DFT results

Within r²SCAN, the (20-23) surface of Ti3TaO2 (P-6m2) is found to have a surface energy of 2.0 J/m².
Within r2SCAN+rVV10, indium monophosphide (P4₂/mnm, No. 136) is found to have a volume of 27 Å³ per atom. Measurements on InP (F-43m) find a volume of 25.03 Å³/atom (diffraction).
CaCu₁₁ (I4₁/amd, No. 141) was studied in r²SCAN, where its density equals 7.72 g/cm³, its energy above competing phases equals 23 meV/atom, its cohesive energy equals 3.78 eV/atom and its states at Fermi level equals 0.30 per eV per atom.
Li₃Sr₃MgGa₅Al₈N₁₆ (P1, No. 1) was studied in HSE, where its calculated least direct gap equals 3.43 eV and its calculated band gap with spin-orbit coupling equals 3.31 eV.
CuInSi₂P₄ (I4̄, No. 82) was studied in DD-r2SCANH with spin-orbit coupling, where its excess of the least direct gap over the band gap by DD-r2SCANH equals 0.00 eV.
Within r²SCAN, a (112̄3)-oriented Lu₂OsAl₃ surface (R3̄m, No. 166) is found to have a work function of 3.9 eV.
Within r²SCAN, CsScO2 (P4/nmm) is found to have a bulk modulus of 45 GPa.
Within r²SCAN, Rb2Y3BO4N2 (P63/mmc) is found to have a density of 4.65 g/cm³, an energy above competing phases of 36 meV/atom and a cohesive energy of 5.91 eV/atom.
K₃Co₁₂Ge₂As₃₄ (C2/m, No. 12) was studied in r²SCAN, where its bulk modulus equals 118 GPa.
Pt₂GaGe (P2₁/c, No. 14) was studied in r²SCAN, where its volume equals 16 Å³ per atom.
Within r2SCAN+U, BeV₂O₆ (P1̄, No. 2) (element: Li) is found to have a mean binding energy of Li in the voids of 3.31 eV, a mean voltage on filling with Li of 3.31 V, a swelling on filling with Li of -9.9 %, a Li atoms taken up per formula unit of 0.5 and an energy above rivals once filled with Li of 57 meV per atom.
Within HSE06+D3, UGeTe₄ (Cmc2₁, No. 36) is found to have a formation energy of -0.6 eV per atom.
Within r2SCAN+rVV10, Ba₃SrC₆ (Pm, No. 6) is found to have a volume of 22 Å³ per atom.
Cd₂ZnBeSe₄ (Pmn2₁, No. 31) was studied in r²SCAN, where its shear modulus equals 24 GPa and its Young's modulus equals 63 GPa.
Within r²SCAN, the point defect V_Se× in Sr₁₀As₂Se₇ (C2/m, No. 12) is found to have a change of the net moment by a vacancy of 0.00 μB.
Ag2In2TeSe3 (C2) was studied in HSE, where its calculated least direct gap equals 0.92 eV.
Within r2SCAN+U ΔSCF, scaled to measurement, CaAlSiN3 (Cc) is found to have an estimated energy of Ce³⁺'s lowest 4f-5d absorption of 2.66 eV.
Within RPA, on RPBE's structures, a (110)-oriented CsCl-type ruthenium monosilicide surface (sites: 2) is found to have an adsorption energy of H in the RPA of -0.12 eV, an adsorption energy of CO in the RPA of -1.19 eV and an adsorption energy of H less that of CO in the RPA of 1.07 eV.
Within r²SCAN, AlTi₆O₃ (P6₃/mmc, No. 194) is found to have a net magnetic moment of 0.0 μB per atom.
Sc3Ni7B2 (Cmmm) was studied in r²SCAN, where its bulk modulus equals 172 GPa.
Within r²SCAN, Li2WO4 (R-3) is found to have a density of 4.60 g/cm³, an energy above competing phases of -33 meV/atom and a cohesive energy of 5.63 eV/atom.
Within r2SCAN+rVV10, a (100)-oriented NaGaSe₂ surface (Pna2₁, No. 33) is found to have a surface energy of 0.4 J/m².
V₃SbTe₂ (Cmcm, No. 63) was studied in r2SCAN+D4, where its shear modulus equals 43 GPa and its Young's modulus equals 108 GPa.
The point defect V_Zn× in Zn₂₄Se₆S₁₇ (Pm, No. 6) (Zn-rich) was studied in r²SCAN, where its formation energy equals 0.5 eV.
CsSi₃BP₄ (Pbcm, No. 57) was studied in vdW-DF-cx, where its volume equals 23 Å³ per atom.
Within r²SCAN, the point defect Vac_O× in cubic SrVO₃ (Pm3̄m, No. 221) is found to have a change of the net moment by a vacancy of 2.03 μB.
aluminum monophosphide (P4/nmm, No. 129) was studied in GW (G0W0 from r2SCAN), where its calculated band gap equals 1.6 eV. Experimentally, AlP (F-43m) has a band gap of 2.52 eV (0 K, indirect).
Within r2SCAN+U+rVV10, a (111)-oriented iron dinitrate surface (Pbca, No. 61) is found to have a surface energy of 0.3 J/m².
Within r²SCAN, Ba₄RuZn (R3̄m, No. 166) is found to have a largest atomic moment of 0.20 μB, a magnetisation of 0.00 T, a size of the spin polarisation at Fermi level of 0.00 % and a lead of parallel spins over the best other order of -14 meV per magnetic atom.
Within r²SCAN, Mo2Al3B2 (Cmmm) is found to have a formation energy of -0.3 eV per atom.
Within r²SCAN, Co₄Si (P1̄, No. 2) is found to have a largest atomic moment of 1.76 μB, a magnetisation of 1.35 T, a size of the spin polarisation at Fermi level of 56 % and a lead of parallel spins over the best other order of 46 meV per magnetic atom.
Bi2O2(SO3) (P1) was studied in r²SCAN, where its formation energy equals -1.3 eV per atom.